Compound, Symmetry, Functional, Remark, Result, experimental value
rhombohedral Bi2Se3, R-3m, r²SCAN+D4, -, lattice parameter a 4.148 Å; unit-cell parameter c 29.557 Å, a = 4.14 Å
skutterudite Ru4CeP12, -, r2SCAN, -, lattice parameter a 8.065 Å, a = 8.038 Å (X-ray diffraction)
monoclinic AuTeI, P21/c, r²SCAN+D3, -, lattice parameter a 7.308 Å; b lattice parameter 7.696 Å; unit-cell parameter c 7.315 Å; lattice parameter β 105.67 degrees, "a = 7.313, b = 7.624, c = 7.255 Å (crystal structure determination, on the paper's own axes)"
rock-salt CrN, -, r²SCAN+D4, -, lattice parameter a 4.129 Å, "a = 4.15 Å (B1-NaCl, bulk)"
GdScO3, Pnma, LDA, -, lattice parameter a 5.671 Å; b lattice parameter 7.807 Å; unit-cell parameter c 5.395 Å, "a = 5.481, c = 7.929 Å (orthorhombic perovskite, Pbnm setting, on the paper's own axes)"
chalcopyrite SnCdP2, -, r²SCANh, -, lattice parameter a 5.922 Å; unit-cell parameter c 11.564 Å, a = 5.9 Å
OsAl2, I4/mmm, r²SCAN-L, -, lattice parameter a 3.167 Å; unit-cell parameter c 8.279 Å, "a = 3.162, c = 8.302 Å (MoSi2 type)"
monoclinic Ti5Sr2Ba3O15, C2/m, revPBE+D3, -, lattice parameter a 16.795 Å; b lattice parameter 5.603 Å; unit-cell parameter c 6.863 Å; lattice parameter β 105.80 degrees, -
1T-HfTe2, P-3m1, optB86b-vdW, -, lattice parameter a 3.926 Å; unit-cell parameter c 6.695 Å, "a = 3.95, c = 6.66 Å (hexagonal)"
KOH, P21/c, SCAN, -, lattice parameter a 5.552 Å; b lattice parameter 3.943 Å; unit-cell parameter c 7.808 Å; lattice parameter β 110.95 degrees, "a = 5.947 Å (77 K, neutron powder diffraction, on the paper's own axes)"
tetragonal Be12Ti, I4/mmm, rev-vdW-DF2, -, lattice parameter a 7.311 Å; unit-cell parameter c 4.132 Å, "a = 7.376, c = 4.2 Å (powder, 303 K, X-ray diffraction)"
monoclinic Pb2NbO8Se2Cl, P21, revTPSS, -, lattice parameter a 8.674 Å; b lattice parameter 5.444 Å; unit-cell parameter c 10.831 Å; lattice parameter β 112.17 degrees, -
cubic Pt2Nd, Fd-3m, r²SCAN0, -, lattice parameter a 7.715 Å, a = 7.694 Å (diffraction)
CsCdInTe3, C2/c, HSE06+D3, it relaxed far from the starting structure, lattice parameter a 12.411 Å; b lattice parameter 12.411 Å; unit-cell parameter c 24.064 Å; lattice parameter β 100.36 degrees, -
D019 Al3Y, P63/mmc, BLYP, -, lattice parameter a 6.420 Å; unit-cell parameter c 4.639 Å, "a = 6.276, c = 4.582 Å (Ni3Sn type, single crystal, X-ray diffraction)"
D022 Al3Nb, -, PBE+D3, -, lattice parameter a 3.806 Å; unit-cell parameter c 8.521 Å, "a = 3.845, c = 8.601 Å (diffraction)"
tetragonal YbPO4, I41/amd, revPBE+D3, -, lattice parameter a 6.866 Å; unit-cell parameter c 6.044 Å, "a = 6.824, c = 5.98 Å (zircon)"
eitelite Na2MgC2O6, -, PBE0, -, lattice parameter a 4.932 Å; unit-cell parameter c 16.458 Å, "a = 4.942, c = 16.406 Å (single crystal, single-crystal X-ray diffraction)"
monoclinic NbSe3, P21/m, HSEsol, -, lattice parameter a 10.127 Å; b lattice parameter 3.455 Å; unit-cell parameter c 15.519 Å; lattice parameter β 109.32 degrees, -
B6P, R-3m, PBE+D3, -, lattice parameter a 5.954 Å; unit-cell parameter c 11.751 Å, "a = 5.989, c = 11.859 Å (powder X-ray diffraction)"
alpha-Ti2O3, -, RPBE, -, lattice parameter a 5.147 Å; unit-cell parameter c 14.088 Å, "a = 5.149, c = 13.642 Å (corundum, 298 K)"
KTP-type RbTiO5P, -, B3LYP, -, lattice parameter a 13.099 Å; b lattice parameter 6.574 Å; unit-cell parameter c 10.633 Å, "a = 12.963, b = 6.503, c = 10.562 Å (293 K, diffraction, on the paper's own axes)"
monoclinic AlI3, P21/c, r²SCANh, -, lattice parameter a 9.827 Å; b lattice parameter 6.317 Å; unit-cell parameter c 12.287 Å; lattice parameter β 108.15 degrees, -
alpha-MnS, Fm-3m, rVV10, -, lattice parameter a 5.162 Å, "a = 5.224 Å (rock salt, diffraction reference card)"